Computed values

Calculations on GaBH₄ (space group F-43m, cubic) with r2SCAN+rVV10 yield a theoretical density of 2.19 g/cm3, an energy relative to competing phases of 155 meV atom⁻¹ and a cohesive energy (E_coh) of 3.01 eV atom⁻¹.

Calculations on BeSiAs₂ (space group Pmc2₁, orthorhombic) with r2SCAN meta-GGA yield a high-frequency dielectric constant ε∞ (r2SCAN) of 9.61.

With r2SCAN+rVV10, we obtain for an OsCsO₄(010) slab (space group Pbcn, orthorhombic) (remark: perhaps lowered by a distortion) an E_surf of 0.08 J/m^2.

With r2SCAN+rVV10, we obtain for the (100) surface of CdBe3Te4 (space group Pmn21) an E_surf of 0.44 J/m^2.

Calculations on NaAlS2 (space group R-3m) with r2SCAN+rVV10, without spin-orbit coupling, over all directions yield an average electron effective mass of 0.43 m0.

Calculations on TiCd₂O₄ (space group Fd-3m, cubic) with r2SCAN+U, scaled to measurement yield a Mn²⁺ emission energy (r2SCAN+U) of 1.78 eV.

With r2SCAN+rVV10, we obtain for Pd₁₅EuSe₃₂ (space group P1, triclinic) a ΔEf of -0.36 eV atom⁻¹.

With r2SCAN meta-GGA, we obtain for MnSn (space group P63/mmc) (remark: the magnetic order is undecided) a magnetization M of 1.64 Bohr magnetons per atom.

With r2SCAN meta-GGA, we obtain for Li₃Ge (space group Fm-3m, cubic) a magnetization M of 0.00 Bohr magnetons per atom.

With r2SCAN meta-GGA, we obtain for PdSe (space group P63/mmc) a cell volume per atom of 18.4 Å³ per atom. In the lab, PdSe (P42/mbc) shows a volume of 19.50 Å³/atom (153 K, diffraction).

Calculations on a Pt₂Fe₃La(21-30) slab (space group P6/mmm, hexagonal) with r2SCAN meta-GGA yield an E_surf of 1.52 J/m^2.

With r2SCAN meta-GGA, we obtain for RuBi₃Ag₂₀F₃₂ (space group I-4, tetragonal) (remark: the magnetic order is undecided) a magnetization M of 0.09 Bohr magnetons per atom.

Calculations on CsLi11Nb12O24 (space group P-3) with r2SCAN meta-GGA yield a theoretical density of 5.56 g/cm3, an energy relative to competing phases of 37 meV atom⁻¹ and a cohesive energy (E_coh) of 5.95 eV atom⁻¹.

With r2SCAN+rVV10, we obtain for RbSb (space group P2₁/c, monoclinic) a cell volume per atom of 41.4 Å³ per atom. Experiment gives it a volume of 41.24 Å³/atom (293 K, diffraction).

With r2SCAN meta-GGA, we obtain for OsNi₃₀Si₉ (space group C2/m, monoclinic) a cell volume per atom of 10.6 Å³ per atom.

Calculations on a TaYN₂(111) slab (space group Pnma, orthorhombic) with r2SCAN meta-GGA yield an E_surf of 1.77 J/m^2.

Calculations on Hf₂PS₂ (space group P6₃/mmc, hexagonal) with r2SCAN+rVV10 yield a theoretical density of 7.26 g/cm3, a cohesive energy (E_coh) of 6.23 eV atom⁻¹ and a DOS(EF) of 0.359 per eV per atom.

With r2SCAN meta-GGA, we obtain for Ca₂C₃ (space group C2/m, monoclinic) an elastic shear modulus of 45 GPa and an E-modulus of 114 GPa.

Calculations on Mg₆LuLi (space group P-43m, cubic) with r2SCAN meta-GGA yield a bulk modulus B of 36 GPa.

Calculations on Li3Zn4In2AlS10 (space group P1) with HSE06 hybrid DFT yield a computed minimum direct energy gap of 3.20 eV and a computed band gap with SOC of 3.18 eV.

With r2SCAN meta-GGA, we obtain for an Al₂NiFe(111) slab (space group Fm-3m, cubic) a WF of 4.14 eV.

With DD-r2SCANH with spin-orbit coupling, we obtain for TiGa₂Sr₂Ba₂TeO₁₂ (space group R-3m, rhombohedral) a DD-r2SCANH minimum direct gap minus fundamental gap of 0.00 eV.

Calculations on a dilute Pt solute in body-centered cubic molybdenum with r2SCAN meta-GGA yield a solution energy of Pt on the Mo site of 0.35 eV, an enthalpy of solution of Pt substituting for Mo at the solubility limit of 1.05 eV, a misfit volume of substitutional platinum on the molybdenum sublattice of -0.3 Å3 and an Eb(Pt_Mo–vacancy) of 0.60 eV.

With r2SCAN+rVV10, we obtain for the (11-21) surface of B2AsP (space group P3m1) an E_surf of 2.03 J/m^2.

With DFT (PBEsol), we obtain for Ir₉Si₁₀ (space group P2₁/m, monoclinic) a cell volume per atom of 14.7 Å³ per atom.

Calculations on Nb₄O₁₁ (space group P1, triclinic) with r2SCAN meta-GGA yield a theoretical density of 5.18 g/cm3, an energy relative to competing phases of 117 meV atom⁻¹ and a cohesive energy (E_coh) of 6.38 eV atom⁻¹.

Calculations on La₃Sc₂Ga₃O₁₂ garnet with r2SCAN meta-GGA yield an elastic shear modulus of 75 GPa and an E-modulus of 193 GPa.

Calculations on a Hf₃Ba₈Sb₄O₂₄(130) slab (space group Cmmm, orthorhombic) with r2SCAN meta-GGA yield an E_surf of 1.18 J/m^2.

With r2SCAN meta-GGA, we obtain for Cu₁₂K₃RbSe₈ (space group P-3m1, trigonal) an elastic shear modulus of 11 GPa and an E-modulus of 29 GPa.

Calculations on a C11b niobium disilicide(001) slab (space group I4/mmm, tetragonal) with r2SCAN meta-GGA yield a WF of 4.20 eV. Experiment gives NbSi2 (P6222) a work function of 4.34 eV.

Calculations on KAcSiO4 (space group Pnma) with r2SCAN meta-GGA yield a ΔEf of -3.21 eV atom⁻¹.

With HSE06 hybrid DFT, we obtain for LiGaSe2 (space group Pna21) a computed minimum direct energy gap of 3.20 eV and a computed band gap with SOC of 3.09 eV. As measured, it has a band gap of 3.65 eV (single crystal, 298 K) and a band gap of 3.13 eV (295 K, optical transmittance).